{"compound": "hexagonal VPt3", "space_group": "P6_3/mmc", "method": "vdW-DF-cx", "volume per atom [A^3/atom]": 14.5, "measured": "VPt3 (Pm-3m): volume = 14.59 Å³/atom (diffraction)"}
{"compound": "rhombohedral krypton (Kr)", "space_group": "R-3m", "method": "DD-RSH-CAM", "calculated electronic band gap [eV]": 12.58, "measured": "Kr (solid, Fm-3m): band gap = 11.6 eV (single crystal)"}
{"compound": "PbMg2SeTe2", "space_group": "P3m1", "system": "at 2 GPa", "method": "TPSSh", "calculated electronic band gap [eV]": 1.16}
{"compound": "tetragonal ordered W0.75Mo0.25O3", "space_group": "I4mm", "method": "vdW-DF3-opt1", "remark": "doubtful", "direction-averaged hole mass mh (harmonic mean) [m_0]": 1.646}
{"compound": "trigonal Hg3Cd3SSe5", "space_group": "P3m1", "method": "r2SCAN", "bulk modulus B0 [GPa]": 52}
{"compound": "monoclinic KMgSbBr2Cl4", "space_group": "C2", "method": "LDA", "electron band mass [m_0]": 1.18}
{"compound": "monoclinic Cu4BeZnGe2Se6Te2", "space_group": "Pm", "system": "+0.8% isotropic strain within the (001) plane", "method": "r2SCAN", "volume per atom [A^3/atom]": 22.6}
{"compound": "tetragonal CuSnSb2", "space_group": "I-42d", "method": "WC", "volume per atom [A^3/atom]": 29.7}